r2SCAN meta-GGA gives YNiSn [Pnma] (axes b < a < c) a lattice parameter along the a axis of 7.149 Å, a b lattice parameter of 4.449 Å and a c-axis length of 7.641 Å. In experiments on it, a = 7.135, b = 4.448, c = 7.675 Å (diffraction, on the paper's own axes). PBE0-D3(BJ)/SMD//B3LYP-D4 predicts that Si-Si bond breaking by H2O with the aid of F⁻(aq) for silicon modeled as a Si(SiH3)(OH)2-SiH3 cluster (3 extra explicit H2O, [etchant] = 1 M, associative pathway) (remark: this method missed its lab check; the change with temperature is unreliable) has a log10 of the pseudo-first-order Eyring rate constant per bond in s⁻¹ at 80 °C and 1 mol/L etchant of 0.4. r²SCAN+rVV10 gives the removal of one surface atom as CuO(g) on Cu(110) + 22.3 O/nm² (adsorbed on the bare surface) (cell area 0.72 nm²) (remark: not checked against measurements; a rebuilt layer, which a real surface needn't reach; an upper bound; r2SCAN+rVV10's magnetism here may be an artefact) a removal energy at the easiest site found, with any ligands taken from the surface of 5.80 eV. r²SCAN+rVV10 gives m-phase HfO2 (P21/c), uncompensated V_O site fraction 3.12% (clamping: polar-phase (111) plane at -2% biaxial strain, orientation: lowest in energy for this phase, cell: Hf32O62) (remark: the monoclinic phase is strongly distorted) a calculated density of 10.234 g/cm^3 and an effective polar phonon frequency of 310 cm-1. HSE06 on r²SCAN geometries (VASP) gives Sb on Ga's site at the intrinsic stacking fault on (111) in GaP [F-43m] (charge 0) (remark: not checked against measurements) an E_seg at the site nearest the fault plane, negative for binding of -0.264 eV. rev-vdW-DF2 predicts that N2* -> 2 N* on Al-terminated Al3Ti(110) (remark: not checked against measurements) has a reaction energy E_rxn, non-interacting separate adsorbates of -1.97 eV. r²SCAN + a Boltzmann size-effect model predicts that Au2InGa2 intermetallic [P6_3/mmc] (J ∥ [-12-10] on (10-10), single crystal, Fuchs-Sondheimer-type diffuse surfaces with p = 0) (remark: not checked against measurements; its bulk resistivity comes from a calculation that missed its lab check) has a 295 K resistivity of a square nanowire, 5 nm × 5 nm cross-section of 28.7 μΩ cm, a 295 K resistivity of a square nanowire, 10 nm × 10 nm cross-section of 19.0 μΩ cm and a 295 K resistivity of a square nanowire, 20 nm × 20 nm cross-section of 14.1 μΩ cm. RPBE predicts that the Si adatom on the Si-terminated (110) surface of FeB-type TiSi (top atoms rearranged into the most stable geometry found in the bulk-terminated surface cell) (remark: the same calculation in r2SCAN missed its lab check on pure metals' adatoms; uses lower magnetic states in which it wasn't relaxed; this form of the face wouldn't be stable in equilibrium) has a migration energy along [001] of 0.60 eV and a diffusion activation energy Q = E_f + Em along [001], stoichiometric crystal at 300 °C of 1.02 eV. RPBE//rev-vdW-DF2 predicts that CH3CCH on the γ-TiAl(110) surface terminated by Al (remark: the same calculation in rev-vdW-DF2 missed its lab check) has a surface binding energy of the adsorbate, Eb (negative if bound) of -1.51 eV and a formation energy with CH4(g) and H2(g) as reference states of 3.46 eV. B2GP-PLYP-D3(BJ)//ωB97X-D3(BJ) gives the gas-phase DEA reaction BCl2(OH2) + e⁻ → BCl(OH2)⁻ + Cl (remark: not checked against measurements) a thermochemical onset at 0 K of 3.31 eV. ωB97X-D3(BJ) gives gaseous BH(CO)⁻ (doublet, anion of: carbonylhydridoboron) a B–H distance of 1.180 Å, a B–C distance of 1.370 Å and an angle C-B-H of 179 °. PBE0-D3(BJ) gives gaseous ZrF2(OH)2 a R(Zr-F), central atom-ligand of 1.909 Å, a R(Zr-O), central atom-ligand of 1.908 Å, an intrinsic atomic orbital (IAO) charge of the central Zr atom of 1.82 e and a Q_Bader of the central Zr of 2.74 e.